DFT results

Formula & Symmetry & System & Theory & Remark & Result & experiment \\
\hline
Li6MnCl8 (lithium manganese chloride) & Fm-3m, cubic & - & PW91+U & - & highest spin magnetic moment among all atomic sites 4.606 μB & - \\
PbVO3 (lead vanadium oxide) & P4mm, tetragonal & (001) in-plane biaxial strain of +2.25% & r2SCAN meta-GGA & - & highest spin magnetic moment among all atomic sites 0.990 μB; elastic strain energy 7.171 meV/atom; mean in-plane normal stress in the tension-positive convention 3.575 GPa & - \\
LaGdV2O6 (lanthanum gadolinium vanadium oxide) & P4/mmm, tetragonal & - & HSE03 & not the ground state & highest spin magnetic moment among all atomic sites 7.016 μB & - \\
Sr3Nb2CrO9 (strontium niobium chromium oxide) & P-3m1, trigonal & - & PBE+U & - & highest spin magnetic moment among all atomic sites 2.770 μB & - \\
manganese titanate & R3c, rhombohedral & P = 2.5 GPa & r2SCAN meta-GGA & - & highest spin magnetic moment among all atomic sites 4.440 μB & MnTiO3 (R3c) at ambient pressure: ordered moment = 3.9 μB (for Mn, at 2 K, by neutron diffraction) \\
BaMnPBi & I4/mmm & - & PBE+U & - & highest spin magnetic moment among all atomic sites 4.295 μB & - \\
spinel zinc thiochromite & - & - & optB88-vdW & - & highest spin magnetic moment among all atomic sites 2.870 μB & - \\
MnMg intermetallic & Pm-3m, cubic & - & WC & not the ground state & highest spin magnetic moment among all atomic sites 3.237 μB & - \\
Mn9Pd2Pb intermetallic & Imm2, orthorhombic & - & DFT (PBE) & - & highest spin magnetic moment among all atomic sites 3.430 μB & - \\
Sc2TiBiO6 & R3 & - & DFT (PBE) & - & highest spin magnetic moment among all atomic sites 0.897 μB & - \\
VPO3 & R3m & - & AM05 & not the ground state & highest spin magnetic moment among all atomic sites 1.655 μB & - \\
AuCoO3 & Cmcm & - & r2SCAN meta-GGA & - & highest spin magnetic moment among all atomic sites 2.730 μB & - \\
As1 Cr1 Ge1 & Pbca, orthorhombic & - & DFT (PBE) & - & highest spin magnetic moment among all atomic sites 2.710 μB & - \\
Sr2TiMnO6 (strontium titanium manganese oxide) & P4/mmm, tetragonal & P4/mmm ordering, 33% unlike pairs & DFT-LDA & - & highest spin magnetic moment among all atomic sites 2.489 μB; total energy with respect to the Fm-3m-ordered phase 31.66 meV/atom & - \\
Pb2TiTaO6 (lead titanium tantalum oxide) & P4/mmm, tetragonal & uniaxially strained by -0.5% along [100] & DFT (PBEsol) & doubtful & highest spin magnetic moment among all atomic sites 0.333 μB & - \\
Li3FeCo2O6 (lithium iron cobalt oxide) & C2/m, monoclinic & - & PBE+U & - & highest spin magnetic moment among all atomic sites 4.270 μB & - \\
Mn2FeP12 (manganese iron phosphide) & P-1, triclinic & - & DFT (PBE) & - & highest spin magnetic moment among all atomic sites 0.730 μB & - \\
Ba2CuCl4I2 & I4/mmm & - & SCAN & - & highest spin magnetic moment among all atomic sites 0.570 μB & - \\
manganese metagermanate & R3c, rhombohedral & (0001) in-plane biaxial strain of -3.6% & DFT-LDA & - & highest spin magnetic moment among all atomic sites 4.640 μB & unstrained MnGeO3 (orthopyroxene (enstatite type), Pbca): ordered moment = 4.27 μB (for Mn, 4.2 K, first Mn sublattice, neutron diffraction) \\
K2Ti7V2O19 (potassium titanium vanadium oxide) & C2/m, monoclinic & - & r2SCAN meta-GGA & - & highest spin magnetic moment among all atomic sites 1.010 μB & - \\
CsCl-type cobalt monosilicide & Pm-3m, cubic & - & HSE06 hybrid DFT & - & highest spin magnetic moment among all atomic sites 1.016 μB & - \\
NaCa3V4O12 (sodium calcium vanadium oxide) & R-3, rhombohedral & - & r2SCAN meta-GGA & - & highest spin magnetic moment among all atomic sites 0.930 μB & - \\
La2FeAlO6 (lanthanum iron aluminum oxide) & P4/mmm, tetragonal & P = 6 GPa & DFT (PBE) & doubtful & highest spin magnetic moment among all atomic sites 2.082 μB & - \\
super-tetragonal bismuth ferrite & - & - & rSCAN & - & highest spin magnetic moment among all atomic sites 3.927 μB & BiFeO3 (R3c): ordered moment = 3.75 μB (for Fe) \\
Hf2VO6 & P-3m1 & - & HSE03 & - & highest spin magnetic moment among all atomic sites 0.966 μB & - \\
VMoN2 (vanadium molybdenum nitride) & R-3m, rhombohedral & keeping the TaMoN2 lattice & DFT (PBE) & doubtful & highest spin magnetic moment among all atomic sites 1.290 μB & - \\
Bi3MnNbO9 (bismuth manganese niobium oxide) & P21, monoclinic & - & r2SCAN meta-GGA & - & highest spin magnetic moment among all atomic sites 2.820 μB & - \\
CaFe2AlC3 (calcium iron aluminum carbide) & P63/mmc, hexagonal & - & DFT (PBE) & - & highest spin magnetic moment among all atomic sites 0.000 μB & - \\
tau-boride Hf2Ni21B6 & - & - & DFT (PBE) & - & highest spin magnetic moment among all atomic sites 0.000 μB & - \\
Li2Fe3NbO8 (lithium iron niobium oxide) & Cc, monoclinic & - & r2SCAN meta-GGA & - & highest spin magnetic moment among all atomic sites 4.090 μB & - \\
Mn1 Pb4 S2 Te3 & C2/m, monoclinic & (001) in-plane biaxial strain of +3%, no out-of-plane cell relaxation & DFT (PBE) & - & highest spin magnetic moment among all atomic sites 4.694 μB & - \\
Ba1 O6 Re1 Sn1 Sr1 & P3m1, trigonal & - & DFT (PBE) & - & highest spin magnetic moment among all atomic sites 0.657 μB & - \\